Crystal & Symmetry & measured & Theory & Remark & Volume [Å³/atom] \\
\hline
ThSi2-type barium digermanide & - & volume 27.93 Å³/atom (diffraction) & PBE0 & - & 28.1 \\
zirconium triiodide & Pmmn, no. 59 & ZrI3 (P63/mcm): volume 37.78 Å³/atom (diffraction) & RPBE & it relaxed far from the starting structure & 61.1 \\
B2 ZrRu & Pm-3m & volume 17.21 Å³/atom (diffraction) & optB88-vdW & - & 17.4 \\
In$_{3}$Lu$_{5}$ & P6$_{3}$/mcm, no. 193 & - & r²SCAN+rVV10 & - & 26.4 \\
Ba$_{3}$Gd$_{2}$P$_{4}$S$_{16}$ & Pbcn, no. 60 & volume 24.87 Å³/atom (293 K, diffraction) & vdW-DF-cx & - & 24.3 \\
scheelite-type europium(II) tungstate & - & - & r²SCAN+D3 & D3 may have made this false & 13.9 \\
tetragonal thallium monosulfide & I4/mcm, no. 140 & volume 25.76 Å³/atom (diffraction) & r²SCAN+D4 & - & 27.3 \\
alpha-sodium molybdate & - & volume 13.50 Å³/atom (298 K, diffraction) & AM05 & - & 13.8 \\
thallium bismuth telluride & R$\bar{3}$m, no. 166 & - & BLYP & - & 39.7 \\
beta-ferrous sulphate & - & volume 11.81 Å³/atom (293 K, diffraction) & r2SCAN meta-GGA & - & 11.8 \\
Cs2AgSbCl6 double perovskite & Fm-3m & volume 30.32 Å³/atom (213 K, diffraction) & AM05 & - & 30.5 \\
Al$_{5}$Co$_{2}$ & P6$_{3}$/mmc, no. 194 & volume 13.67 Å³/atom (diffraction) & PBE0 & - & 13.4 \\